Calculated properties

Compound & Symmetry & System & Theory & Remark & Result & measured \\
\hline
WMo$_{3}$S$_{4}$Se$_{4}$ & Pm & under biaxial strain of -1% in the (001) plane & DFT-PBE & doubtful & electron effective mass 0.56 mₑ & - \\
Ti$_{5}$SnP$_{6}$ & C2/m & - & DFT-r2SCAN & - & volume per atom 16.5 Å^3/atom & - \\
InGaCuO$_{4}$ & R3m & uniaxial strain ε = +1.5% along [11-20] & DFT-PBE & - & average lateral strain -0.626 % & - \\
Cu3TaAs2I2 & Cmm2 & +1.5% biaxial strain in the (010) plane & DFT-PBEsol & doubtful & longest Cu–neighbour distance in the first coordination sphere 3.111 Å & - \\
Ru2GeSi & Pmn21 & -1% biaxial strain in the (001) plane & MACE-MPA-0 (machine-learned potential) & - & volume per atom 14.2 Å^3/atom & - \\
VNbO$_{4}$ & Pmma & - & BLYP & - & density of states N(E) averaged over approximately E$_{F}$ ± 0.4 eV 0.421 states/eV per atom; spin polarisation in the vicinity of the Fermi level 46.28 %; largest on-site spin moment 1.423 μ_B & - \\
MoReSe$_{4}$ & P-6m2 & - & vdW-DF & doubtful: it includes the strain energy of another functional's geometry & E$_{f}$ -0.22 eV per atom & - \\
Sc2InGaO6 & R3 & +1.5% biaxial strain in the (0001) plane, other dimensions held & DFT (LDA) & doubtful & m$_{h}$* (harmonic average over directions) 2.603 mₑ & - \\
ScLaBiFeO6 & R3 & - & DFT-PBEsol & not the ground state & magnetization M 0.50 μ_B/atom & - \\
ordered MoS$_{1.5}$Te$_{0.5}$ & P3m1 & - & GW (G₀W₀@LDA) & - & calculated band-gap energy 0.85 eV & - \\
LaCuOS & P4/nmm & under biaxial strain of +0.5% in the (110) plane & DFT-PBE & - & electron effective mass 0.66 mₑ & - \\
SnSSe & - & sheet & PET-OMAD-S (machine-learned potential) & - & lowest optical phonon frequency at Γ (imaginary shown as negative) -84.66 cm-1 & - \\
Hf$_{6}$Co$_{7}$Ga$_{16}$ & Fm-3m & - & DFT-PBE & - & volume per atom 15.0 Å^3/atom & - \\
L10 NiFe & P4/mmm & - & EAM (force field) & - & energy per atom referenced to the R-3m atomic arrangement -167.2 meV/atom & - \\
LiAsO3 & R-3c & +1.5% biaxial strain in the (0001) plane & DFT-PBEsol & - & electron effective mass 0.42 mₑ & - \\
Ni$_{3}$Cu$_{3}$Sn$_{2}$ & R3m & - & DFT-r2SCAN & - & volume per atom 13.3 Å^3/atom & - \\
ordered W$_{0.5}$Mo$_{0.5}$N & P-3m1 & (0001) biaxial strain, ε$_{∥}$ = -1.5%, ε$_{⊥}$ = 0 & PW91 & - & calculated band-gap energy 0.00 eV & - \\
alabandite (MnS) & - & - & DFT-PBE & not the ground state & density of states N(E) averaged over approximately E$_{F}$ ± 0.2 eV 0.526 states/eV per atom; mean Fermi velocity ⟨v$_{F}$⟩ 5.457 10⁵ m/s; spin polarisation in the vicinity of the Fermi level -5.51 %; largest on-site spin moment 4.077 μ_B; Drude plasma energy ħω_p averaged over directions 5.222 eV; mean ρ$_{0}$ × λ over crystal directions 10.71 10⁻¹⁶ Ω m² & ordered moment = 4.54 μB (powder, for Mn, 4.2 K, neutron diffraction) \\
Al$_{2}$BN$_{3}$ & - & ultrathin sheet, under an in-plane biaxial strain of +2% & PBE+D3 & - & lowest optical phonon frequency at Γ (imaginary shown as negative) 217.8 cm-1 & - \\
beta-MoB & - & at 10 GPa & DFT-r2SCAN & - & density of states N(E) averaged over approximately E$_{F}$ ± 0.2 eV 0.401 states/eV per atom; mean Fermi velocity ⟨v$_{F}$⟩ 6.318 10⁵ m/s; melting point 2950 K & MoB (Cmcm) at ambient pressure: melting point = 2873 K (polycrystal, Pirani technique under helium) \\
Li2CuBi & Fm-3m & at 4 GPa & PET-MAD-S 1.6 (machine-learned potential) & - & lowest optical phonon frequency at Γ (imaginary shown as negative) 34.19 cm-1 & - \\
InSb-IV & Cmcm & - & DFT-PBEsol & - & longest Sb–neighbour distance in the first coordination sphere 3.641 Å & - \\
Y$_{2}$Bi$_{2}$Se$_{3}$Te$_{3}$ & Cm & under biaxial strain of -1.5% in the (100) plane & PBE0@PBE & - & calculated direct band gap 2.119 eV & - \\
Hf4Mo2BN & P-3m1 & - & DFT-PBEsol & - & calculated band-gap energy 0.00 eV & - \\